## RbMg4P2Bi (space group P4/mmm)
GGA-PBEsol results
shear modulus (Hill average): 8.67 GPa
Young's modulus (Hill average): 23.36 GPa
elastic constant C11: 72.31 GPa
elastic constant C12: 10.79 GPa
elastic constant C13: 8.83 GPa

## Zr6GaSi (space group P-6m2)
N12 results
density of states within about 0.2 eV of the Fermi level: 0.657 states/eV per atom

## NaLiAl2Se4 (space group I-4)
DFT-LDA results
volume: 23.9 Å³ per atom

## Co3Ge (space group Pm-3m)
SevenNet-0 (machine-learned potential) results
lowest optical phonon at the zone centre (negative if imaginary): 136.0 cm⁻¹

## Sc4NbTe4 (space group C2/m)
GGA-PBEsol results
lowest optical phonon at the zone centre (negative if imaginary): 59.99 cm⁻¹

## Ca2ZnCd3Ga2Al2 (space group C2)
PET-OMat-S (machine-learned potential) results
volume: 22.2 Å³ per atom

## BeHgS2 (space group P-4m2)
GGA-PBEsol results
remark: doubtful
static dielectric constant: 16.5

## K3LiO2 (space group Pn-3m)
GGA-PBEsol results
mean electronic relative permittivity: 3.352
long-wavelength refractive index (mean over directions): 1.831
birefringence (extraordinary less ordinary index): 0.000

## RuGe (space group R-3m)
HSE results
calculated band gap: 0.00 eV
expt.: RuGe (B20 cubic, P213): band gap 0.15 eV (ceramic, electrical resistivity)

## LaPd2In (space group R-3m)
MS2 results
density of states within about 0.2 eV of the Fermi level: 0.534 states/eV per atom
mean Fermi velocity: 5.603 10⁵ m/s

## HfV3Si2C6 (space group P3m1)
GGA-PBEsol results
formation energy: 0.09 eV per atom

## Al4Nb7Mo (space group I4/mmm)
GGA-PBEsol results
density: 7.107 g/cm³
mean distance to the nearest neighbour: 2.792 Å
lattice constant a: 4.797 Å
lattice constant c: 17.34 Å
mean distance from the Al site to its 8 nearest neighbours: 2.788 Å

## HfZrSe2Te2 (space group C2/m), ε_biax = -2.4% in the (100) plane, all other strains zero
r2SCAN+D3(BJ) results
remark: without LO-TO splitting
highest zone-center phonon: 241 cm⁻¹

## Rb2AlH5 (space group P4/mmm)
HSE results
bulk modulus: 20 GPa

## ScSb2Se2S2Br (space group C2/m)
HSE06+D3(BJ) results
volume: 23.4 Å³ per atom

## Ni5Al (space group Cmmm), ε = -4.5% along [001], all other strain components zero
GGA-PBEsol results
calculated band gap: 0.00 eV

## In6P2AsSb3 (space group P3m1)
r²SCAN results
lowest optical phonon at the zone centre (negative if imaginary): 25.17 cm⁻¹
mean lattice thermal conductivity at 300 K: 9.103 W/(m K)
lattice thermal conductivity across the c axis at 300 K: 10.20 W/(m K)
mean lattice thermal conductivity at 300 K with a single isotope of each element: 9.130 W/(m K)

## ZrPtAl (space group P6_3/mmc)
SevenNet-0 (machine-learned potential) results
formation energy: -0.98 eV per atom

## CaSiGeO5 (space group C2/c)
GGA-PBEsol results
remark: doubtful
hole mass (harmonic mean over directions): 2.872 m_e

## Ag2Cu2BiSb (space group P-4m2)
DFT-LDA results
volume: 19.3 Å³ per atom

## SrMgCu2Zn2 (space group P-3m1)
HSE results
bulk modulus: 50 GPa

## Ba2Ca2Ag3AuBi4 (space group Cm)
HSE results
density of states within about 0.4 eV of the Fermi level: 0.047 states/eV per atom

## wurtzite MgSe, (0001) in-plane biaxial strain of +1%
evGW0@PBEsol results
calculated band gap: 4.23 eV
expt.: unstrained MgSe (zinc blende, F-43m): band gap 4.05 eV (300 K)

## Mg2YSbO6 (space group R-3)
DFT-LDA results
hole mass (harmonic mean over directions): 1.934 m_e